Relaxed structures from a DFT study of La on Hf's site in HfS2 (P-3m1)

They can include metastable forms and reference structures, such as a clean host or a free molecule. Learned potentials proposed many of the starting structures, and made any amorphous part.

A periodic cell (Hf17LaS36, charge +1), relaxed in r2SCAN+rVV10 with forces of up to 0.12 eV/Å left:
54
Lattice="10.8913 0 0 5.4457 9.4321 0 0 0 11.7602" pbc="T T T"
Hf 2.046 3.429 0.138
Hf 10.963 6.326 0.055
Hf 12.786 9.431 0.056
Hf 5.554 3.143 0.176
Hf 3.791 6.44 0.178
Hf 7.39 6.343 0.287
S 11.323 1.399 0.361
Hf 9.191 9.375 0.447
S 14.684 8.553 1.312
S 7.518 2.134 1.463
S 9.261 5.084 1.464
S 3.698 2.209 1.646
S 5.526 5.256 1.613
S 12.784 5.357 1.593
S 11.08 8.35 1.614
S 7.428 8.287 1.679
S 1.78 1.073 4.436
S 8.964 1.064 4.412
S 5.372 7.283 4.434
S 5.34 1.062 4.474
S 3.551 4.167 4.482
S 7.164 4.184 4.479
S 10.822 4.169 4.503
S 8.996 7.332 4.532
S 12.63 7.325 4.494
Hf 16.267 9.43 5.67
Hf 3.583 0.006 5.918
Hf 7.148 0.014 5.863
Hf 5.351 3.142 5.949
Hf 8.957 3.152 5.888
Hf 12.656 3.154 5.92
Hf 7.178 6.244 5.914
Hf 14.445 6.247 5.883
Hf 10.816 6.273 5.946
S 10.802 2.031 7.306
S 7.169 2.087 7.307
S 5.356 5.236 7.347
S 7.126 8.41 7.317
S 14.465 8.396 7.274
S 3.541 2.085 7.386
S 8.988 5.214 7.362
S 12.648 5.228 7.358
S 10.827 8.393 7.354
La 16.128 9.371 9.548
S 8.451 1.314 10.014
S 5.615 6.844 10.32
S 7.296 4.254 10.418
S 11.07 4.282 10.36
S 12.825 7.341 10.392
S 5.313 1.066 10.543
S 3.778 4.209 10.453
S 9.137 7.436 10.524
S 1.987 1.231 10.661
Hf 9.104 3.168 11.548

A periodic cell (Hf17LaS36, charge +3), relaxed in r2SCAN+rVV10 with forces of up to 0.11 eV/Å left:
54
Lattice="10.8913 0 0 5.4457 9.4321 0 0 0 11.7602" pbc="T T T"
Hf 8.914 3.311 0.024
Hf 10.962 6.301 0.136
Hf 3.939 0.003 0.237
Hf 7.417 0.019 0.195
Hf 2.057 3.311 0.216
Hf 7.269 6.366 0.151
Hf 5.499 3.185 0.278
Hf 14.59 6.434 0.281
S 0.713 0.631 0.35
S 14.67 8.516 1.506
S 7.221 8.677 1.5
S 7.404 2.168 1.616
S 5.54 5.332 1.649
S 9.094 5.298 1.55
S 11.024 8.365 1.647
S 3.702 2.129 1.672
S 12.746 5.283 1.651
S 1.796 1.106 4.374
S 5.367 1.1 4.45
S 8.948 1.093 4.378
S 5.376 7.272 4.378
S 8.991 7.345 4.443
S 3.59 4.156 4.463
S 7.157 4.166 4.465
S 10.816 4.178 4.469
S 12.635 7.334 4.455
Hf 10.825 0.009 5.545
Hf 3.605 0.018 5.839
Hf 7.143 0.019 5.833
Hf 14.442 6.241 5.833
Hf 8.957 3.169 5.879
Hf 12.669 3.181 5.877
Hf 7.19 6.237 5.851
Hf 10.815 6.29 5.892
Hf 5.372 3.144 5.993
S 10.819 2.034 7.235
S 7.153 8.409 7.211
S 14.473 8.398 7.202
S 7.203 2.07 7.338
S 8.992 5.242 7.327
S 12.64 5.245 7.324
S 5.366 5.269 7.327
S 10.814 8.404 7.309
S 3.529 2.07 7.361
La 16.213 9.336 9.232
S 5.477 6.882 10.35
S 8.766 1.339 10.35
S 7.223 4.275 10.447
S 5.499 1.141 10.532
S 2.076 1.175 10.532
S 3.707 4.202 10.539
S 9.146 7.416 10.513
S 12.786 7.364 10.494
S 10.994 4.085 10.608

A periodic cell (Hf35LaS72, charge +3), relaxed in r2SCAN+rVV10 with forces of up to 0.13 eV/Å left:
108
Lattice="10.8913 -6.2881 -5.8801 0 12.5762 -5.8801 10.8913 6.2881 5.8801" pbc="T T T"
S 18.171 10.5 -7.369
S 9.039 1.005 -7.274
S 7.253 4.2 -7.325
S 10.871 4.175 -7.302
S 9.052 7.34 -7.317
S 12.688 7.326 -7.305
S 5.417 7.352 -7.294
S 7.219 10.468 -7.288
S 10.851 10.455 -7.318
S 14.475 10.484 -7.315
S 10.844 -2.315 -7.19
S 12.701 1.016 -7.238
S 14.493 4.193 -7.232
S 16.335 7.314 -7.248
S 3.596 10.485 -7.237
Hf 10.86 -0.05 -5.876
Hf 9.044 3.144 -5.88
Hf 5.434 3.203 -5.876
Hf 7.237 6.305 -5.875
Hf 10.848 6.296 -5.875
Hf 9.037 9.418 -5.854
Hf 12.658 9.432 -5.877
Hf 16.308 9.457 -5.914
Hf 10.836 12.522 -5.871
Hf 14.44 12.556 -5.856
Hf 7.192 0.064 -5.801
Hf 12.602 3.145 -5.826
Hf 3.611 6.346 -5.835
Hf 14.459 6.357 -5.818
Hf 5.42 9.426 -5.83
Hf 7.211 12.531 -5.843
Hf 14.521 0.064 -5.718
Hf 16.159 3.265 -5.748
Hf 18.124 6.326 -5.722
Hf 1.813 9.51 -5.707
Hf 3.567 12.526 -5.732
S 8.997 -1.187 -4.493
S 16.348 11.591 -4.529
S 19.83 11.794 -4.492
S 12.675 -1.117 -4.44
S 10.834 2.025 -4.427
S 7.232 2.124 -4.41
S 5.449 5.24 -4.424
S 9.05 5.229 -4.446
S 12.651 5.247 -4.422
S 3.643 8.366 -4.356
S 7.247 8.367 -4.413
S 10.864 8.372 -4.434
S 14.513 8.44 -4.431
S 18.128 8.479 -4.409
S 5.462 11.508 -4.371
S 9.062 11.505 -4.413
S 12.649 11.511 -4.42
S 1.784 11.556 -4.425
S 14.44 2.133 -4.321
S 16.258 5.291 -4.324
S 19.223 1.426 -2.239
S 10.834 4.144 -1.56
S 9.041 0.985 -1.457
S 12.63 1.01 -1.453
S 16.093 1.124 -1.471
S 2.202 1.236 -1.532
S 14.413 4.238 -1.464
S 17.938 4.308 -1.472
S 12.717 7.4 -1.546
S 14.537 10.526 -1.451
S 10.9 16.323 -1.513
S 5.478 1.057 -1.353
S 7.233 4.199 -1.412
S 3.767 4.323 -1.433
S 8.947 7.416 -1.428
S 16.337 7.367 -1.436
S 10.853 10.517 -1.391
S 9.009 13.558 -1.345
S 12.694 13.6 -1.344
S 5.455 7.429 -1.246
S 7.188 10.439 -1.231
Hf 10.872 6.297 -0.333
Hf 18.012 0.079 -0.232
Hf 2.076 3.245 -0.169
Hf 19.627 3.195 -0.175
Hf 9.073 3.036 -0.079
Hf 12.624 3.082 -0.078
Hf 14.517 6.351 -0.064
Hf 12.765 9.496 -0.058
Hf 16.132 3.19 0.03
Hf 7.221 6.215 0.016
Hf 9.113 9.519 0.033
Hf 9.077 15.685 -0.027
Hf 5.519 3.081 0.091
Hf 10.916 12.618 0.092
S 20.707 0.678 0.189
S 18.001 2.123 1.34
S 9.135 5.215 1.324
S 12.611 5.275 1.308
S 10.927 8.328 1.336
S 10.848 2.091 1.401
S 14.494 8.404 1.399
S 7.31 2.09 1.479
S 14.387 2.116 1.451
S 3.581 2.16 1.473
S 5.472 5.241 1.511
S 16.223 5.282 1.454
S 9.074 11.516 1.534
S 12.703 11.493 1.476
S 10.812 14.711 1.519
S 7.403 8.287 1.728
La 10.849 6.285 3.416

A periodic cell (Hf17LaS36, charge +2, atomic moments summing to 0.7 μB), relaxed in r2SCAN+rVV10 with forces of up to 0.12 eV/Å left:
54
Lattice="10.8913 0 0 5.4457 9.4321 0 0 0 11.7602" pbc="T T T"
Hf 2.071 3.277 0.015
Hf 7.102 0.005 0.054
Hf 8.941 3.131 0.064
Hf 10.908 6.251 0.125
Hf 3.722 6.386 0.127
Hf 5.484 3.166 0.235
Hf 9.03 9.393 0.239
Hf 7.309 6.369 0.287
S 10.367 0.738 0.572
S 12.782 5.279 1.539
S 14.615 8.706 1.454
S 3.592 2.15 1.615
S 7.268 2.071 1.589
S 9.138 5.139 1.568
S 5.432 5.301 1.627
S 10.935 8.339 1.581
S 7.289 8.405 1.579
S 1.878 1.106 4.405
S 9.05 1.11 4.405
S 5.46 7.303 4.411
S 5.458 1.103 4.466
S 3.668 4.201 4.47
S 7.255 4.202 4.47
S 10.915 4.206 4.481
S 9.088 7.361 4.487
S 12.734 7.36 4.473
Hf 0.026 0.026 5.62
Hf 3.684 0.04 5.877
Hf 7.242 0.037 5.865
Hf 1.869 3.191 5.882
Hf 9.056 3.197 5.881
Hf 3.647 6.274 5.88
Hf 7.279 6.272 5.884
Hf 10.906 6.31 5.916
Hf 5.453 3.173 5.963
S 3.637 2.112 7.346
S 7.291 2.108 7.339
S 10.903 2.072 7.261
S 5.462 5.276 7.345
S 9.084 5.257 7.347
S 12.733 5.257 7.343
S 7.234 8.43 7.267
S 10.913 8.423 7.335
S 14.575 8.432 7.26
La 10.902 0.037 9.413
S 8.55 1.278 10.141
S 2.199 1.272 10.387
S 3.738 4.269 10.429
S 5.529 6.919 10.352
S 12.724 7.328 10.441
S 5.376 1.123 10.494
S 10.915 4.03 10.547
S 7.232 4.21 10.511
S 9.098 7.327 10.495

A periodic cell (Hf35LaS72, charge +3), relaxed in r2SCAN+rVV10:
108
Lattice="10.8913 -6.2881 -5.8801 0 12.5762 -5.8801 10.8913 6.2881 5.8801" pbc="T T T"
S 14.552 4.213 -7.252
S 9.117 1.02 -7.182
S 12.742 1.015 -7.187
S 7.303 4.191 -7.215
S 10.937 4.185 -7.243
S 5.476 7.332 -7.199
S 9.13 7.335 -7.245
S 12.766 7.355 -7.244
S 16.407 7.365 -7.208
S 7.319 10.479 -7.218
S 10.961 10.462 -7.25
S 14.6 10.49 -7.207
S 18.244 10.518 -7.161
S 3.691 10.549 -7.133
S 10.981 -2.274 -6.985
Hf 9.134 3.164 -5.803
Hf 12.743 3.168 -5.805
Hf 16.375 3.217 -5.808
Hf 7.333 6.289 -5.799
Hf 10.959 6.297 -5.815
Hf 14.578 6.314 -5.801
Hf 18.21 6.34 -5.756
Hf 1.868 9.342 -5.806
Hf 5.533 9.384 -5.791
Hf 9.154 9.414 -5.805
Hf 12.778 9.433 -5.785
Hf 16.406 9.448 -5.762
Hf 7.421 12.547 -5.788
Hf 10.99 12.535 -5.809
Hf 14.602 12.564 -5.772
Hf 13 -2.987 -5.681
Hf 10.915 0.014 -5.748
Hf 7.262 0.096 -5.684
Hf 14.592 0.102 -5.728
Hf 5.502 3.188 -5.745
Hf 3.688 6.296 -5.687
Hf 18.233 12.567 -5.654
Hf 20.018 9.505 -5.629
Hf 3.959 12.551 -5.639
S 10.944 2.1 -4.35
S 9.144 5.248 -4.372
S 12.759 5.248 -4.375
S 7.336 8.382 -4.356
S 10.953 8.378 -4.367
S 9.17 11.517 -4.351
S 20.054 11.593 -4.378
S 1.812 11.741 -4.395
S 9.084 -1.046 -4.327
S 12.787 -1.015 -4.268
S 14.571 2.144 -4.338
S 7.317 2.154 -4.301
S 16.361 5.236 -4.35
S 5.529 5.251 -4.309
S 3.691 8.423 -4.31
S 14.576 8.388 -4.35
S 18.185 8.376 -4.29
S 5.625 11.494 -4.267
S 12.739 11.529 -4.347
S 16.352 11.536 -4.301
S 10.955 4.141 -1.52
S 9.068 7.404 -1.508
S 12.826 7.405 -1.475
S 9.14 0.988 -1.418
S 12.762 1.011 -1.384
S 19.625 1.306 -1.411
S 7.286 4.184 -1.402
S 14.567 4.216 -1.369
S 18.051 4.33 -1.365
S 5.419 7.367 -1.394
S 7.275 10.524 -1.375
S 10.947 10.518 -1.357
S 10.95 16.301 -1.418
S 2.11 1.149 -1.258
S 5.55 1.064 -1.289
S 16.337 1.082 -1.283
S 3.724 4.207 -1.288
S 16.41 7.389 -1.334
S 14.604 10.524 -1.321
S 9.116 13.608 -1.269
S 12.794 13.561 -1.296
Hf 10.946 6.318 -0.32
Hf 9.157 3.079 -0.075
Hf 7.254 6.352 -0.062
Hf 12.738 3.088 -0.02
Hf 19.71 3.306 -0.028
Hf 14.606 6.334 0.028
Hf 9.074 9.491 -0.003
Hf 12.782 9.491 0.033
Hf 16.265 3.138 0.142
Hf 10.908 12.578 0.14
Hf 5.623 3.166 0.172
S 0.791 0.591 0.358
S 9.141 5.256 1.286
S 10.93 2.117 1.432
S 12.673 5.28 1.359
S 10.921 8.313 1.372
S 7.315 8.38 1.434
S 7.425 2.112 1.514
S 14.486 2.127 1.546
S 5.57 5.3 1.511
S 14.528 8.385 1.518
S 9.118 11.484 1.545
S 3.765 2.119 1.615
S 18.192 2.189 1.566
S 16.307 5.287 1.55
S 12.749 11.485 1.562
S 10.996 14.677 1.595
La 10.766 6.178 3.386

A periodic cell (Hf17LaS36, charge +3), relaxed in HSE06:
54
Lattice="10.8913 0 0 5.4457 9.4321 0 0 0 11.7602" pbc="T T T"
Hf 8.898 3.316 0.019
Hf 10.957 6.292 0.13
Hf 7.268 6.369 0.146
Hf 3.951 0.01 0.236
Hf 7.416 0.016 0.203
Hf 2.067 3.309 0.224
S 0.715 0.637 0.326
Hf 5.496 3.188 0.271
Hf 14.585 6.434 0.288
S 9.09 5.296 1.547
S 14.668 8.515 1.507
S 7.215 8.701 1.48
S 7.398 2.167 1.614
S 5.542 5.331 1.645
S 11.024 8.352 1.648
S 3.706 2.122 1.675
S 12.737 5.279 1.656
S 1.805 1.105 4.374
S 8.947 1.096 4.375
S 5.379 7.267 4.377
S 5.368 1.104 4.451
S 3.594 4.152 4.466
S 7.157 4.165 4.47
S 10.82 4.178 4.476
S 8.991 7.346 4.45
S 12.638 7.333 4.459
Hf 10.828 0.01 5.538
Hf 3.607 0.017 5.845
Hf 7.145 0.019 5.832
Hf 14.445 6.24 5.835
Hf 8.963 3.169 5.883
Hf 12.669 3.176 5.882
Hf 7.194 6.24 5.858
Hf 10.815 6.292 5.896
Hf 5.375 3.145 5.999
S 10.82 2.021 7.239
S 7.144 8.418 7.217
S 14.485 8.405 7.201
S 7.211 2.066 7.339
S 8.995 5.242 7.327
S 12.642 5.246 7.32
S 5.37 5.275 7.331
S 10.82 8.406 7.308
S 3.53 2.066 7.36
La 16.203 9.334 9.228
S 8.759 1.339 10.347
S 5.467 6.884 10.348
S 7.21 4.284 10.438
S 5.504 1.146 10.526
S 2.071 1.168 10.526
S 3.703 4.206 10.538
S 9.144 7.421 10.518
S 12.784 7.362 10.501
S 10.995 4.064 10.62

A periodic cell (Hf17LaS36, charge +3), relaxed in DD-RSH-CAM:
54
Lattice="10.8913 0 0 5.4457 9.4321 0 0 0 11.7602" pbc="T T T"
Hf 8.9 3.316 0.02
Hf 10.959 6.293 0.13
Hf 7.268 6.372 0.147
Hf 3.949 0.012 0.238
Hf 7.416 0.018 0.205
Hf 2.064 3.305 0.228
S 0.714 0.634 0.32
Hf 5.496 3.188 0.275
Hf 14.586 6.433 0.292
S 14.675 8.519 1.51
S 7.21 8.707 1.481
S 7.401 2.167 1.62
S 9.092 5.297 1.55
S 3.706 2.122 1.682
S 5.544 5.333 1.652
S 12.735 5.279 1.661
S 11.024 8.352 1.652
S 1.807 1.107 4.367
S 5.368 1.106 4.448
S 8.945 1.098 4.369
S 5.379 7.265 4.37
S 8.992 7.345 4.445
S 3.595 4.15 4.463
S 7.156 4.164 4.468
S 10.82 4.179 4.472
S 12.637 7.332 4.453
Hf 10.828 0.011 5.533
Hf 3.606 0.016 5.843
Hf 7.146 0.018 5.83
Hf 14.445 6.241 5.833
Hf 8.965 3.168 5.883
Hf 12.668 3.175 5.883
Hf 7.193 6.242 5.856
Hf 10.816 6.293 5.896
Hf 5.375 3.145 6.003
S 10.821 2.018 7.241
S 7.144 8.419 7.216
S 14.485 8.405 7.2
S 7.213 2.063 7.343
S 8.995 5.243 7.329
S 12.643 5.246 7.322
S 5.369 5.278 7.334
S 10.821 8.407 7.309
S 3.528 2.065 7.364
La 16.201 9.327 9.232
S 8.755 1.341 10.34
S 5.465 6.87 10.34
S 7.211 4.284 10.438
S 5.504 1.149 10.525
S 2.068 1.167 10.525
S 3.701 4.203 10.539
S 9.143 7.424 10.516
S 12.788 7.364 10.5
S 10.997 4.065 10.616
